Calculated properties

1. monoclinic AlAuPd4 (#12), neutral hydrogen at an interstitial site (H_i), 36 atoms per supercell, pure elements as reference: HSE06 (remark: doubtful: it includes the strain energy of another functional's geometry) formation energy 0.12 eV
2. monoclinic ZrHf2S4Te2 (#12), 2D sheet, layer count 1: HSE06+D3 ionization energy 5.38 eV
3. Rh3Sn (Pm-3m), (111) surface, 11.3 Å film: SCAN+rVV10 surface energy 1.64 J/m²
4. CsCl-type AuSc, (110) face, film thickness 4.7 Å: HSE06 density of states within about 0.2 eV of the Fermi level 0.644 states/eV per atom
5. trigonal Ag2LaSrGe2 (#164): PBEsol lowest optical phonon at the zone centre (negative if imaginary) 55.86 cm⁻¹
6. triclinic Rb2Sb2SSe3 (#1), iodine on the selenium site (I_Se) (site 1 of 3), 1 out of 12: HSE06 calculated widest gap near the Fermi level 1.249 eV, calculated gap between filled and empty levels 1.249 eV, net spin moment of the cell 1 μB, largest spin moment on one atom 0.312 μB
7. trigonal Pt2SrO6 (#162), neutral oxygen vacancy (V_O), 27 atoms per supercell, pure elements as reference: r²SCAN formation energy 1.90 eV
8. trigonal Zn3MgS2Se2 (#156), aluminum on the zinc site (Al_Zn) (site 4 of 6), 1 out of 18: r²SCAN (remark: doubtful) substitution energy 1.11 eV
9. tetragonal Pd2CoFeP2 (#115): PBEsol volume 12.2 Å³ per atom
10. tetragonal spinel Rh2CuO4, sulfur on the oxygen site (S_O), 1 out of 16: PBEsol density of states within about 0.4 eV of the Fermi level 0.858 states/eV per atom, net spin moment of the cell 0.000 μB, largest spin moment on one atom 0.000 μB
11. orthorhombic GaNi2La2 (#65), (100) face, film thickness 5.9 Å: PBEsol work function 3.34 eV
12. tetragonal Np (#129), (100) face, film thickness 11.4 Å: WC density of states within about 0.2 eV of the Fermi level 2.847 states/eV per atom
13. BaSr (P63/mmc), neutral Ba vacancy, 36-atom cell: PBEsol density of states within about 0.4 eV of the Fermi level 1.528 states/eV per atom
14. Ba4Au3Zn (Pmm2), neutral Au-on-Zn antisite, 32-atom cell: HSE06 density of states within about 0.4 eV of the Fermi level 0.631 states/eV per atom
15. hexagonal GaNiMg (#189): r2SCAN+rVV10 density of states within about 0.4 eV of the Fermi level 0.472 states/eV per atom
16. tetragonal Mo8V (#139), (110) face, film thickness 13.2 Å: HSE06 calculated band gap 0.00 eV
17. orthorhombic TlBr, 2D sheet, 2 ML: rev-vdW-DF2 electron affinity 2.94 eV
18. Ta2CrMn8Al (P3m1), neutral Ta vacancy (next to 3 Al, 12 Mn and 1 Ta), 36-atom cell, from the pure elements: r2SCAN+rVV10 (remark: doubtful) formation energy 3.25 eV
19. trigonal SnTiS2Se2 (#164), neutral sulfur antisite on the tin site (S_Sn), 54 atoms/cell: HSE06+D3(BJ) calculated widest gap near the Fermi level 0.715 eV, calculated gap between filled and empty levels 0.715 eV
20. In3Ga4AlSb8 (Cm), neutral Sb-on-In antisite (site 1 of 3), 48-atom cell: PBEsol (remark: doubtful: the moment doesn't fit the electron count, so bands are partly filled on this k-mesh) net spin moment of the cell 0.667 μB, largest spin moment on one atom 0.112 μB
21. MnRh2Al (Fm-3m), (110) surface, 4.2 Å film: r2SCAN+SOC work function 4.67 eV
22. trigonal Pb2MgS3 (#164): MS1 electron effective mass 0.31 electron masses
23. TiRbSe2, (001)-oriented slab, roughly 8 angstroms thick, using the ordered phase's crystallographic axes: LDA electron affinity 3.92 eV
24. orthorhombic NbTaO5 (#26): PBEsol lattice constant a 3.558 Å, lattice constant b 5.683 Å, lattice constant c 11.97 Å, density 4.854 g/cm³, mean distance to the nearest neighbour 1.855 Å, mean distance from Nb to its 5 nearest neighbours 1.921 Å
25. trigonal SnAuPdSb (#156): SevenNet-l3i5 (machine-learned potential) (remark: without LO-TO splitting) highest zone-center phonon 150 cm⁻¹
26. monoclinic FeTlNa2O4 (#10), tin on the thallium site (Sn_Tl), 1 out of 4: PBEsol (remark: doubtful) net spin moment of the cell 0.000 μB, largest spin moment on one atom 3.738 μB
27. A15 Nb3Si (Pm-3n), Ta substituting for Nb, 1 in 24: SevenNet-0 (machine-learned potential) substitution energy 0.00 eV
28. Ta2NbSb (P42/mmc): PBEsol density of states within about 0.4 eV of the Fermi level 0.570 states/eV per atom
29. Mn2FeSn (F-43m): rMS-RPBEl magnetic moment 2.16 μB per atom; vs experiment: Mn2FeSn (alloy, P63/mmc): saturation moment per atom = 1.045 μB (5 K, neutron powder diffraction)
30. hexagonal Zn6Pt3Sr2 (#189): r²SCAN volume 19.7 Å³ per atom
31. orthorhombic HgCd3Se4 (#31), (010) face, film thickness 14.9 Å: PET-MAD-S 1.6 (machine-learned potential) surface energy 0.25 J/m²
32. orthorhombic Ca2GeP2 (#36), neutral germanium vacancy (V_Ge), 30 atoms/cell: r²SCAN calculated widest gap near the Fermi level 0.349 eV, calculated gap between filled and empty levels 0.000 eV